DFT results

Compound & Symmetry & System & expt. & Functional & Remark & Result \\
\hline
Co$_3$V & P6$_3$/mmc, no. 194 & - & Co3V (P6/mmm): volume 11.21 Å³/atom (diffraction) & revPBE & - & mean atomic volume 11.0 Å^3/atom \\
sodium iridate & C2/m, no. 12 & - & - & revTPSS & - & magnetic moment per atom 0.17 μB/atom \\
aluminum nitride & - & - & formation enthalpy -318 kJ/mol, or -1.65 eV/atom (hexagonal, 298.15 K) & PBEsol & - & E$_{form}$ -1.47 eV/atom \\
sodium metasilicate & Cmc2$_1$, no. 36 & - & - & revPBE & - & theoretical band gap 3.92 eV \\
dithallium tritelluride & Cc, no. 9 & - & volume 32.91 Å³/atom (diffraction) & r2SCAN+rVV10 & - & mean atomic volume 34.9 Å^3/atom \\
dolomite calcium magnesium carbonate & R$\bar{3}$, no. 148 & - & formation enthalpy -2314.2 kJ/mol, or -2.3985 eV/atom (dolomite, 298 K) & PBEsol & - & E$_{form}$ -2.24 eV/atom \\
AgVO$_8$I$_2$ & Pccn, no. 56 & on the r2SCAN structure & - & G₀W₀@r2SCAN, plus r2SCAN's shift by spin-orbit coupling & - & theoretical lowest direct bandgap 3.03 eV \\
Heusler SnMnNi$_2$ & - & - & formation enthalpy -118.8 kJ/mol (298 K, direct reaction calorimetry) & PBEsol & - & E$_{form}$ -0.14 eV/atom \\
half-Heusler NiMnSb & - & - & ordered moment 3.79 μB (for Mn, at 15 K, by polarised neutron scattering), ordered moment 0.19 μB (for Ni, 15 K, polarized neutron scattering) & r2SCAN0 & - & Mn spin magnetic moment m$_s$ 4.25 Bohr magnetons; Ni spin magnetic moment m$_s$ 0.04 Bohr magnetons \\
K2Mo2O7 & P-1 & - & - & BLYP & of the electrons alone, at long wavelengths & optical refractive index 1.75; Δn 0.227 \\
hexagonal Pd2Ge & P-62m & - & - & vdW-DF2 & - & mean atomic volume 17.2 Å^3/atom \\
α-bismuth oxide & - & - & formation enthalpy -573.9 kJ/mol & r2SCAN+rVV10 & - & E$_{form}$ -1.35 eV/atom \\
SnBaS$_2$ & P2$_1$/c, no. 14 & - & - & r2SCAN+D3 & - & E$_{form}$ -1.53 eV/atom \\
Sn$_2$Hg$_3$K$_2$S$_8$ & Aea2, no. 41 & - & - & r2SCAN & - & E$_{form}$ -0.66 eV/atom \\
c-boron arsenide & - & - & refractive index 3.04 (zincblende, at 908 nm) & B3LYP & of the electrons alone, at long wavelengths & optical refractive index 2.97; Δn 0.000 \\
alpha-As2Te3 & C2/m & - & band gap 1.0 eV (298 K) & B3LYP & it relaxed far from the starting structure & theoretical lowest direct bandgap 1.18 eV \\
body-centered orthorhombic beryllium hydride & - & - & - & MS2 & - & polycrystalline shear modulus G 26.7 GPa; tensile modulus (isotropic) 59.9 GPa; ν (polycrystalline) 0.122; elastic modulus C$_{11}$ 49.4 GPa; elastic modulus C$_{12}$ 0.7 GPa; elastic modulus C$_{13}$ 2.1 GPa \\
rhombohedral sulfur & R$\bar{3}$, no. 148 & - & a = 10.818, c = 4.28 Å (rhombohedral, S6 rings, 298 K, X-ray diffraction) & MS2 & - & lattice constant a 10.966 Å; cell length c 4.787 Å \\
marcasite-type osmium diphosphide & Pnnm, no. 58 & on the r2SCAN structure & - & PBEsol-1/2 & - & theoretical lowest direct bandgap 1.33 eV \\
δ-cesium lead iodide & Pnma, no. 62 & - & - & LAK & - & theoretical lowest direct bandgap 2.96 eV \\
α-scandium & - & - & - & r2SCAN0 & - & magnetic moment per atom 0.75 μB/atom \\
calcium oxide & - & - & formation enthalpy -635.5 kJ/mol, or -3.293 eV/atom (NaCl type) & r2SCANh & - & E$_{form}$ -3.22 eV/atom \\
InPd & Pm$\bar{3}$m, no. 221 & - & - & vdW-DF-cx & - & mean atomic volume 17.2 Å^3/atom \\
V$_2$CAs MAX phase & - & - & a = 3.11, c = 11.3 Å (MAX phase) & optB88-vdW & - & lattice constant a 3.118 Å; cell length c 11.347 Å \\